crystal  symmetry  case  functional  calculated band gap [eV]  lab value
ferroelectric sodium nitrite  -  -  PBE  2.45  optical gap = 3.14 eV (single crystal, 298 K, approximate, optical absorption edge)
GeSiO4  P-421m  -  r2SCAN  3.76  -
orthorhombic CoNi2Si6(100) surface  Immm  film thickness 7.6 Å  vdW-DF-C09  0.00  -
rock-salt SrSe  Fm-3m  (110) surface, 13.2 Å film  PBE0@PBE  3.47  bulk SrSe (NaCl structure, Fm-3m): band gap = 3.81 eV (2 K, indirect, X-Gamma)
monoclinic Sr2PbSnO6  C2/m  -  LDA  0.79  -
MgO (magnesium oxide)  -  -  r2SCAN+D4  5.66  band gap = 7.8 eV
barite-type KO4Cl  -  -  HSE06@PBE  7.86  band gap = 6.0 eV (approximate value)
CdZn2Te3  P3m1  -  TASK  2.00  -
trigonal Cd6Se2STe3  P31m  -  HSEsol  0.94  -
In3AlP4  Pmm2  -  r2SCAN+rVV10  1.40  In3AlP4 (alloy, P63mc): band gap = 2.05 eV (nanostructure, 300 K, cathodoluminescence)
tetragonal strontium titanate(100) surface  I4/mcm  film thickness 8.2 Å  HSE06  4.02  bulk SrTiO3 (perovskite, I4/mcm): band gap = 3.22 eV (single crystal, 8 K, photoluminescence)
trigonal ScGe2SbSe5  P3m1  sheet, 1 monolayer  LDA  0.73  -
hexagonal SnSe2 (tin diselenide)  P6222  -  HSE06  0.89  SnSe2 (CdI2 type, P-3m1): band gap = 0.97 eV (single crystal, 300 K, indirect, forbidden transitions, optical absorption edge)
C16 Al2Cu(100) surface  -  film thickness 11.9 Å  AM05  0.00  bulk Al2Cu (Al2Cu type, I4/mcm): band gap = 0 eV (a metal, no gap)
SnSiGeN4  Pm  -  HSE06  3.18  -
orthorhombic ordered Ga0.5Al0.5N(010) surface  Pmc21  film thickness 16.3 Å  PBE0@PBE  4.39  -
W2C  Pbcn  -  r2SCAN+SOC  0.00  band gap = 0 eV (orthorhombic, metallic, no gap)
GaSe  -  sheet  PBE0@PBE  3.68  -
rhombohedral WSeTe  R3m  -  PBE0@PBE  1.72  -
triclinic Cd8Zn4SeS7Te4  P1  -  PBE+D3  0.77  -
B2NP  R3m  (11-20) surface, 7.3 Å film  HSE06  1.11  -
hexagonal MnFeP  P-62m  -  PBEsol  0.00  -
orthorhombic ordered In0.5Ga0.5N  Pmn21  -  GW (G₀W₀@PBE)  1.03  In0.5Ga0.5N (alloy, wurtzite, P63mc): band gap = 1.75 eV (film, 295 K, optical absorption)
KLaPdO3  C2/m  -  PBE0@PBE  2.83  -